{"formula": "wurtzite BeO", "case": "H interstitial (H_i), charge state +1, free-carrier scattering neglected, defect concentration 1 × 10²⁰ cm⁻³, directionally averaged", "xc": "r2SCAN + T-matrix and Boltzmann transport", "remark": "this method missed its lab check on dopants that give free carriers; the defect's scattering is probably a little low; rough, as an atom is too loosely held to be harmonic", "lattice thermal conductivity at 200 K [W/(m K)]": 228, "lattice thermal conductivity at 400 K [W/(m K)]": 132, "lattice thermal conductivity at 600 K [W/(m K)]": 92.9}
{"formula": "wurtzite aluminum nitride", "case": "Bi substitutional on Al, q = +2, defect density 1×10²⁰ cm⁻³, without phonon-carrier scattering, orientational average", "xc": "PBEsol (partly with r2SCAN force constants) + T-matrix and Boltzmann transport", "remark": "the same calculation in r2SCAN missed its lab check on dopants that give free carriers; the defect's scattering is probably a little low; from a small supercell, whose images affect the defect strongly", "lattice thermal conductivity at 200 K [W/(m K)]": 119, "lattice thermal conductivity at 400 K [W/(m K)]": 82.0, "lattice thermal conductivity at 600 K [W/(m K)]": 61.8}
{"formula": "MgO", "case": "Au replacing Mg (AuMg), N_defect = 1e20 cm^-3, charge state -1, free-carrier scattering omitted", "xc": "HSE06 (partly with r2SCAN force constants) + T-matrix and Boltzmann transport", "remark": "the same calculation in r2SCAN missed its lab check on dopants that give free carriers; the defect's scattering is probably a little low; may not be converged in the phonon mesh", "lattice thermal conductivity at 200 K [W/(m K)]": 50.3, "lattice thermal conductivity at 400 K [W/(m K)]": 29.5, "lattice thermal conductivity at 600 K [W/(m K)]": 20.0}
{"formula": "alpha-Ga2O3", "sg": "R-3c, no. 167", "case": "F replacing O (FO), charge state +1, free-carrier scattering neglected, defect concentration 1 × 10²⁰ cm⁻³, directionally averaged", "xc": "PBEsol (partly with r2SCAN force constants) + T-matrix and Boltzmann transport", "remark": "the same calculation in r2SCAN missed its lab check on dopants that give free carriers; the defect's scattering is probably a little low", "lattice thermal conductivity at 200 K [W/(m K)]": 24.9, "lattice thermal conductivity at 400 K [W/(m K)]": 10.6, "lattice thermal conductivity at 600 K [W/(m K)]": 6.96}
{"formula": "4H-SiC", "case": "Zr replacing C (ZrC), 4H crystal with 1E20 cm-3 defects of charge +2, Zr sitting off the k-type C lattice site, carrier-phonon scattering omitted, orientation-averaged", "xc": "PBEsol (partly with r2SCAN force constants) + T-matrix and Boltzmann transport", "remark": "the same calculation in r2SCAN missed its lab check on dopants that give free carriers; the defect's scattering is probably a little low; from a small supercell, whose images affect the defect strongly", "lattice thermal conductivity at 200 K [W/(m K)]": 167, "lattice thermal conductivity at 400 K [W/(m K)]": 85.6, "lattice thermal conductivity at 600 K [W/(m K)]": 63.4}
{"formula": "Si", "case": "substitutional In (InSi), N_defect = 1e20 cm^-3, charge state -1, free-carrier scattering omitted", "xc": "PBEsol (partly with r2SCAN force constants) + T-matrix and Boltzmann transport", "remark": "the same calculation in r2SCAN missed its lab check on dopants that give free carriers", "lattice thermal conductivity at 200 K [W/(m K)]": 87.0, "lattice thermal conductivity at 400 K [W/(m K)]": 48.5, "lattice thermal conductivity at 600 K [W/(m K)]": 34.2}
{"formula": "GaSb", "case": "Sn replacing Ga (SnGa), N_defect = 1e20 cm^-3, charge state +1, free-carrier scattering omitted", "xc": "r2SCAN + T-matrix and Boltzmann transport", "remark": "this method missed its lab check on dopants that give free carriers; the defect's scattering is probably a little low", "lattice thermal conductivity at 200 K [W/(m K)]": 42.8, "lattice thermal conductivity at 400 K [W/(m K)]": 21.5, "lattice thermal conductivity at 600 K [W/(m K)]": 13.8}
{"formula": "zinc-blende Ge0.5Si0.5", "sg": "F-43m, no. 216", "case": "vanadium replacing Si, ordered model, q = -1, spin moment 2 μ_B, without phonon-carrier scattering, n_def = 1×10²⁰ cm⁻³", "xc": "HSE06 (partly with r2SCAN force constants) + T-matrix and Boltzmann transport", "remark": "the same calculation in r2SCAN missed its lab check on dopants that give free carriers; leaves out scattering by the defect's spin or reorientation; from a small supercell, whose images affect the defect strongly; the real, disordered material conducts heat much less well", "lattice thermal conductivity at 200 K [W/(m K)]": 71.1, "lattice thermal conductivity at 400 K [W/(m K)]": 41.3, "lattice thermal conductivity at 600 K [W/(m K)]": 31.0}
{"formula": "C", "sg": "Fd-3m, no. 227", "case": "substitutional H (HC), q = +1, H relaxed off-site, no electron–phonon scattering, defect density 1e20 cm⁻³", "xc": "PBEsol (partly with r2SCAN force constants) + T-matrix and Boltzmann transport", "remark": "the same calculation in r2SCAN missed its lab check on dopants that give free carriers; from a small supercell, whose images affect the defect strongly", "lattice thermal conductivity at 200 K [W/(m K)]": 1350, "lattice thermal conductivity at 400 K [W/(m K)]": 522, "lattice thermal conductivity at 600 K [W/(m K)]": 416}
{"formula": "ZB indium(III) arsenide", "case": "Er substitutional on In, charge state 0, 1×10²⁰ defects per cm³", "xc": "r2SCAN + T-matrix and Boltzmann transport", "remark": "this method missed its lab check; the host's gap nearly or wholly closes in this functional", "lattice thermal conductivity at 200 K [W/(m K)]": 19.3, "lattice thermal conductivity at 400 K [W/(m K)]": 10.6, "lattice thermal conductivity at 600 K [W/(m K)]": 7.20}
{"formula": "baddeleyite-type HfO2", "case": "H interstitial (H_i), charge state +1, free-carrier scattering neglected, defect concentration 1 × 10²⁰ cm⁻³, directionally averaged", "xc": "HSE06 (partly with r2SCAN force constants) + T-matrix and Boltzmann transport", "remark": "the same calculation in r2SCAN missed its lab check on dopants that give free carriers; the defect's scattering is probably a little low; the host's anharmonic force constants fit less well than usual", "lattice thermal conductivity at 200 K [W/(m K)]": 20.0, "lattice thermal conductivity at 400 K [W/(m K)]": 9.21, "lattice thermal conductivity at 600 K [W/(m K)]": 6.20}
{"formula": "α-Al2O3", "sg": "R-3c", "case": "vacancy on O's site, charge +2, no free-carrier scattering, 1e20 defects/cm³, averaged over directions", "xc": "r2SCAN + T-matrix and Boltzmann transport", "remark": "this method missed its lab check on dopants that give free carriers; the defect's scattering is probably a little low; a lower structure may have been missed; this charge state may not be the stable one", "lattice thermal conductivity at 200 K [W/(m K)]": 56.4, "lattice thermal conductivity at 400 K [W/(m K)]": 23.7, "lattice thermal conductivity at 600 K [W/(m K)]": 15.7}
{"formula": "InP", "case": "Cu replacing In (CuIn), N_defect = 1e20 cm^-3, charge state -2, free-carrier scattering omitted", "xc": "r2SCAN + T-matrix and Boltzmann transport", "remark": "this method missed its lab check on dopants that give free carriers; the defect's scattering is probably a little low; the change in the bonds probably reaches beyond the atoms calculated", "lattice thermal conductivity at 200 K [W/(m K)]": 56.9, "lattice thermal conductivity at 400 K [W/(m K)]": 29.4, "lattice thermal conductivity at 600 K [W/(m K)]": 18.7}
{"formula": "rutile SnO2", "case": "Fe replacing Sn (FeSn), 1 × 10^20 defects per cm^3, each with charge +1 and 3 unpaired electrons, no scattering by free carriers, mean over crystal directions", "xc": "r2SCAN + T-matrix and Boltzmann transport", "remark": "this method missed its lab check on dopants that give free carriers; the defect's scattering is probably a little low; leaves out scattering by the defect's spin or reorientation; the change in the bonds probably reaches beyond the atoms calculated", "lattice thermal conductivity at 200 K [W/(m K)]": 57.9, "lattice thermal conductivity at 400 K [W/(m K)]": 28.1, "lattice thermal conductivity at 600 K [W/(m K)]": 18.7}
{"formula": "GaN", "case": "As replacing Ga (AsGa), defect charge q = 0, n_def = 1 × 10^20 cm^-3, orientation-averaged", "xc": "r2SCAN + T-matrix and Boltzmann transport", "remark": "this method missed its lab check", "lattice thermal conductivity at 200 K [W/(m K)]": 169, "lattice thermal conductivity at 400 K [W/(m K)]": 90.2, "lattice thermal conductivity at 600 K [W/(m K)]": 64.9}
{"formula": "cubic BAs", "sg": "F-43m, no. 216", "case": "Sn replacing As (SnAs), N_defect = 1e20 cm^-3, charge state -1, free-carrier scattering omitted", "xc": "r2SCAN + T-matrix and Boltzmann transport", "remark": "this method missed its lab check on dopants that give free carriers", "lattice thermal conductivity at 200 K [W/(m K)]": 261, "lattice thermal conductivity at 400 K [W/(m K)]": 161, "lattice thermal conductivity at 600 K [W/(m K)]": 125}
{"formula": "BN", "sg": "F-43m", "case": "Ta on B's site, charge +2, no free-carrier scattering, 1e20 defects/cm³", "xc": "HSE06 (partly with r2SCAN force constants) + T-matrix and Boltzmann transport", "remark": "the same calculation in r2SCAN missed its lab check on dopants that give free carriers; the defect's scattering is probably a little low; from a small supercell, whose images affect the defect strongly", "lattice thermal conductivity at 200 K [W/(m K)]": 268, "lattice thermal conductivity at 400 K [W/(m K)]": 255, "lattice thermal conductivity at 600 K [W/(m K)]": 236}
{"formula": "bixbyite In2O3", "case": "Li interstitial (Li_i), N_defect = 1e20 cm^-3, charge state +1, free-carrier scattering omitted", "xc": "HSE06 (partly with r2SCAN force constants) + T-matrix and Boltzmann transport", "remark": "the same calculation in r2SCAN missed its lab check on dopants that give free carriers; the defect's scattering is probably a little low", "lattice thermal conductivity at 200 K [W/(m K)]": 19.8, "lattice thermal conductivity at 400 K [W/(m K)]": 8.84, "lattice thermal conductivity at 600 K [W/(m K)]": 6.00}
{"formula": "GaAs", "case": "O replacing As (OAs), N_defect = 1e20 cm^-3, charge state +1, free-carrier scattering omitted", "xc": "PBEsol (partly with r2SCAN force constants) + T-matrix and Boltzmann transport", "remark": "the same calculation in r2SCAN missed its lab check on dopants that give free carriers; the defect's scattering is probably a little low", "lattice thermal conductivity at 200 K [W/(m K)]": 23.6, "lattice thermal conductivity at 400 K [W/(m K)]": 14.0, "lattice thermal conductivity at 600 K [W/(m K)]": 9.99}
{"formula": "zinc-blende BP", "sg": "F-43m, no. 216", "case": "Si interstitial (Si_i), charge q = 0, n_def = 1×10²⁰ cm⁻³", "xc": "HSE06 (partly with r2SCAN force constants) + T-matrix and Boltzmann transport", "remark": "the same calculation in r2SCAN missed its lab check; from a small supercell, whose images affect the defect strongly", "lattice thermal conductivity at 200 K [W/(m K)]": 304, "lattice thermal conductivity at 400 K [W/(m K)]": 137, "lattice thermal conductivity at 600 K [W/(m K)]": 96.5}
{"formula": "GaInZnO4", "sg": "R3m, no. 160", "case": "Fe replacing Zn (FeZn), ordered cell, q = +2, 4 unpaired spins, no phonon-electron scattering, n_def = 1e20 cm⁻³, isotropic average", "xc": "PBEsol (partly with r2SCAN force constants) + T-matrix and Boltzmann transport", "remark": "the same calculation in r2SCAN missed its lab check on dopants that give free carriers; the defect's scattering is probably a little low; leaves out scattering by the defect's spin or reorientation; the real, disordered material conducts heat much less well", "lattice thermal conductivity at 200 K [W/(m K)]": 30.4, "lattice thermal conductivity at 400 K [W/(m K)]": 13.9, "lattice thermal conductivity at 600 K [W/(m K)]": 9.02}
{"formula": "diamond-cubic Ge", "sg": "Fd-3m", "case": "interstitial As, charge -1, no free-carrier scattering, 1e20 defects/cm³", "xc": "HSE06 (partly with r2SCAN force constants) + T-matrix and Boltzmann transport", "remark": "the same calculation in r2SCAN missed its lab check on dopants that give free carriers; from a small supercell, whose images affect the defect strongly", "lattice thermal conductivity at 200 K [W/(m K)]": 43.3, "lattice thermal conductivity at 400 K [W/(m K)]": 25.6, "lattice thermal conductivity at 600 K [W/(m K)]": 18.7}
{"formula": "wurtzite InN", "sg": "P63mc", "case": "averaged over directions", "xc": "r2SCAN + Boltzmann transport (3- and 4-phonon and isotope scattering)", "remark": "only informally compared with measurements", "lattice thermal conductivity at 200 K [W/(m K)]": 205, "lattice thermal conductivity at 300 K [W/(m K)]": 118, "lattice thermal conductivity at 400 K [W/(m K)]": 80.7, "lattice thermal conductivity at 600 K [W/(m K)]": 47.8, "lab value": "thermal conductivity 120 W/(m K) (295 K)"}